According to HSE03, Sc2H3P3O9 (P63/m) (+3.6% biaxial strain in the (0001) plane) has a computed band-gap energy of 6.23 eV.
According to PW91, YSc2Ga2N5 (Imm2) (+1.6% uniaxial strain along [001]) has a computed band-gap energy of 0.79 eV.
At the PBE level, LaYAl2O6 (R32) (+0.8% biaxial strain in the (0001) plane) shows a computed band-gap energy of 4.55 eV.
At the HSE03 level, Sr2SnTiO6 (Pmm2) shows a computed band-gap energy of 3.70 eV.
At the HSE03 level, HgSO4 (Pmn21) shows a computed band-gap energy of 2.98 eV. When it is measured, the band gap is 4.13 eV (298 K, UV-Vis-NIR transmittance).
According to GW (G0W0@PBE), CuPt-ordered GaAlAs2 (R3m) has a computed band-gap energy of 1.72 eV.
At the GW (G0W0@PBE) level, Ge4SSe2Te (Pm) (-2.25% uniaxial strain along [010]) shows a computed band-gap energy of 0.71 eV.
At the PBEsol level, ordered ZnSi0.75Ge0.25N2 (P1) shows a computed band-gap energy of 3.06 eV.